Computed values

Within PBEsol, rocksalt lanthanum arsenide (-3% biaxial strain in the (001) plane, other dimensions held) (remark: doubtful) is found to have a density of states within about 0.2 eV of the Fermi level of 0.134 states/eV per atom.

Within r²SCAN, strontium subnitride (Sr₂N) in R3̄m is found to have a density of states within about 0.2 eV of the Fermi level of 0.291 states/eV per atom and a mean Fermi velocity of 5.125 10⁵ m/s.

manganese disulfide (MnS₂) in Pnnm (+1.5% biaxial strain in the (001) plane) was studied in PBE (remark: doubtful), where its density of states within about 0.2 eV of the Fermi level equals 0.289 states/eV per atom.

Ni₃Cu₃Sn₂ in R3̄m was studied in LAK, where its density of states within about 0.2 eV of the Fermi level equals 0.413 states/eV per atom.

Within PBE, Ag₄Cd₂CS₂ in P4/mmm (at 1.5 GPa) (remark: doubtful) is found to have a density of states within about 0.2 eV of the Fermi level of 0.370 states/eV per atom.

KTi₂CP in P4mm (-2.25% biaxial strain in the (110) plane) was studied in r²SCAN (remark: doubtful), where its density of states within about 0.2 eV of the Fermi level equals 0.188 states/eV per atom.

SbAlPAs in Pmm2 (at 1 GPa) was studied in revTPSS, where its density of states within about 0.2 eV of the Fermi level equals 0.287 states/eV per atom and its mean Fermi velocity equals 5.739 10⁵ m/s.

rhombohedral lanthanum ferrite (no spin) was studied in SCAN, where its density of states within about 0.2 eV of the Fermi level equals 1.180 states/eV per atom and its energy relative to the ferromagnetic start equals 723.2 meV per Fe atom.

Ag2AuAsCl6 in Fm-3m was studied in WC, where its density of states within about 0.2 eV of the Fermi level equals 0.125 states/eV per atom.

Within BLYP, Pd₂GeIn in C222 is found to have a density of states within about 0.2 eV of the Fermi level of 0.469 states/eV per atom and a mean Fermi velocity of 6.050 10⁵ m/s.

Within PBE+D3(BJ), Na₃Bi₂ in C2/c (remark: doubtful) is found to have a density of states within about 0.2 eV of the Fermi level of 0.293 states/eV per atom.

Within r²SCAN, GePb₄C in P3m1 is found to have a density of states within about 0.2 eV of the Fermi level of 0.399 states/eV per atom.

Within PW91, dhcp aluminum (+2% biaxial strain in the (0001) plane) is found to have a density of states within about 0.2 eV of the Fermi level of 0.425 states/eV per atom and a mean Fermi velocity of 12.75 10⁵ m/s.

Within rev-vdW-DF2, HfPtSe₄ in C2/m (-2.4% biaxial strain in the (100) plane) is found to have a density of states within about 0.2 eV of the Fermi level of 0.178 states/eV per atom, an energy relative to the unstrained cell of 10.01 meV/atom and a mean in-plane stress, positive in tension of -2.756 GPa.

Within optB88-vdW, alpha-tungsten diphosphide (+2% uniaxial strain along [001]) is found to have a density of states within about 0.2 eV of the Fermi level of 0.246 states/eV per atom.

ZrTiSe4 in I-4m2 (+4.5% biaxial strain in the (001) plane) was studied in GFN1-xTB (tight binding), where its density of states within about 0.2 eV of the Fermi level equals 0.602 states/eV per atom, its energy relative to the unstrained cell equals 47.63 meV/atom and its mean in-plane stress, positive in tension equals 6.418 GPa.

LiIrAl2 in Fm-3m was studied in PBE, where its density of states within about 0.2 eV of the Fermi level equals 0.395 states/eV per atom and its mean Fermi velocity equals 7.729 10⁵ m/s.

Within PBEsol, In₄Se₃S in Pm3̄m is found to have a density of states within about 0.2 eV of the Fermi level of 0.507 states/eV per atom.

Within PBE, MnFeNi6 in P4/mmm (+1% uniaxial strain along [001]) is found to have a density of states within about 0.2 eV of the Fermi level of 0.732 states/eV per atom, a spin polarisation near the Fermi level of -29.39 % and a largest spin moment on one atom of 3.100 μB.

Within vdW-DF2, KVTe₂ in R3m is found to have a density of states within about 0.2 eV of the Fermi level of 0.945 states/eV per atom, a mean Fermi velocity of 1.231 10⁵ m/s, a spin polarisation near the Fermi level of 96.31 % and a largest spin moment on one atom of 2.345 μB.

TiNbAlC in P6̄m2 was studied in WC, where its density of states within about 0.2 eV of the Fermi level equals 0.340 states/eV per atom.

NiPb₃P₄ in I4̄2m was studied in RPBE, where its density of states within about 0.2 eV of the Fermi level equals 0.282 states/eV per atom.

HfTiNb₂N₄ in Pmm2 (+1.5% biaxial strain in the (001) plane) was studied in PBEsol, where its density of states within about 0.2 eV of the Fermi level equals 0.433 states/eV per atom, its energy relative to the unstrained cell equals 8.114 meV/atom and its mean in-plane stress, positive in tension equals 8.329 GPa.

Within PBE, VReIr₆ in P6̄m2 (-1.5% biaxial strain in the (10-10) plane) is found to have a density of states within about 0.2 eV of the Fermi level of 0.651 states/eV per atom, an energy relative to the unstrained cell of 14.87 meV/atom and a mean in-plane stress, positive in tension of -11.42 GPa.

Ni₃Cu₄ in C2/m (+1% uniaxial strain along [010]) was studied in PBEsol (remark: doubtful), where its density of states within about 0.2 eV of the Fermi level equals 0.839 states/eV per atom and its spin polarisation near the Fermi level equals -13.56 %.

Within PW91, a 2D sheet of ZrSeTe (-1% biaxial strain in its plane) is found to have a density of states within about 0.2 eV of the Fermi level of 0.253 states/eV per atom.

A sheet of ScGeGaTe4 was studied in PBEsol, where its density of states within about 0.2 eV of the Fermi level equals 0.377 states/eV per atom.

Within vdW-DF, gamma′-trinickel aluminide (remark: doubtful: the smearing may have much effect on the result) is found to have a density of states within about 0.2 eV of the Fermi level of 1.180 states/eV per atom, a mean Fermi velocity of 2.060 10⁵ m/s, a spin polarisation near the Fermi level of -19.75 % and a largest spin moment on one atom of 0.134 μB. Experiment gives it an ordered moment of 0.075 μB (cubic Cu3Au type (L1_2), for Ni, magnetisation).

Within PBE, HfMoN₂ in P3̄m1 (-1% biaxial strain in the (11-20) plane) is found to have a density of states within about 0.2 eV of the Fermi level of 0.293 states/eV per atom, an energy relative to the unstrained cell of 4.441 meV/atom and a mean in-plane stress, positive in tension of -6.532 GPa.

Within revPBE, PtNi₃Si₄ in Pm (-1% biaxial strain in the (001) plane) is found to have a density of states within about 0.2 eV of the Fermi level of 0.308 states/eV per atom, an energy relative to the unstrained cell of 2.451 meV/atom and a mean in-plane stress, positive in tension of -2.916 GPa.

Within PBE, FeCoCuPb in F4̄3m (remark: doubtful) is found to have a density of states within about 0.2 eV of the Fermi level of 0.401 states/eV per atom and a spin polarisation near the Fermi level of -2.09 %.

Within WC, silicon carbide (SiC) in P6̄m2 is found to have a density of states within about 0.2 eV of the Fermi level of 0.292 states/eV per atom and a mean Fermi velocity of 10.66 10⁵ m/s.